HSE06 hybrid DFT predicts that TiAs [No. 198] has a computed Eg of 0.00 eV. As measured, TiAs (P63/mmc) has a band gap of 0 eV (metallic, no gap).

r2SCAN meta-GGA gives a (101) slab of Sc5Ru4In [No. 123] (6.3 Å thin film) an E_vac − EF of 3.58 eV.

r2SCAN meta-GGA gives cadmium incorporated on the aluminum sublattice (CdAl) (next to 1 C and 3 N) in Al6C3N2 [No. 166] (site fraction 1/18) a substitution energy of 3.16 eV.

r2SCAN meta-GGA predicts that Ca2Pd2Ga [No. 15] has a density of states N(E) averaged over approximately EF ± 0.2 eV of 0.302 states/eV per atom.

CAM-B3LYP predicts that magnesium incorporated on the hafnium sublattice (MgHf) in HfSe3 [No. 11] (25% Mg substitution) has a computed maximum bandgap in the neighbourhood of the Fermi energy of 3.441 eV and a computed energy of the lowest unoccupied state relative to the highest occupied state of 3.441 eV. Experiment gives undoped HfSe3 (ZrSe3 type, P21/m) an optical gap of 1.02 eV (diffuse reflectance spectroscopy).

MACE-MPA-0+D3(BJ) (machine-learned potential) predicts that Sc2Bi3SbTe9 [No. 8] has an E_form of -0.54 eV per atom.

r2SCAN meta-GGA predicts that zirconium incorporated on the scandium sublattice (ZrSc) (next to 4 Ag and 6 Ga) in Sc2AgGa2 [No. 12] (site fraction 1/12) has an a of 10.37 Å, a length of lattice vector b of 4.237 Å, a lattice parameter c of 9.770 Å, an avg. dopant–NN distance (10 neighbors) of 2.994 Å and a volumetric strain based on volume per atom of -0.166 %.

DFT (PBEsol) gives YNi5B2 [No. 71] a density of states N(E) averaged over approximately EF ± 0.4 eV of 0.531 states/eV per atom.

r2SCAN meta-GGA predicts that a (11-20) slab of Sc2Pd3Sn2 [No. 160] (9.1 Å thin film) has a density of states N(E) averaged over approximately EF ± 0.2 eV of 0.713 states/eV per atom.

HSE06 hybrid DFT gives FePtCu [No. 44] a computed Eg of 0.00 eV.

DFT (PBEsol) gives ordered Cd0.5Zn0.5O [No. 36] a density of states N(E) averaged over approximately EF ± 0.2 eV of 0.042 states/eV per atom.

rev-vdW-DF2 predicts that a (110) slab of PdCuZnAl [No. 216] (10.6 Å thin film) has an E_vac − EF of 4.95 eV.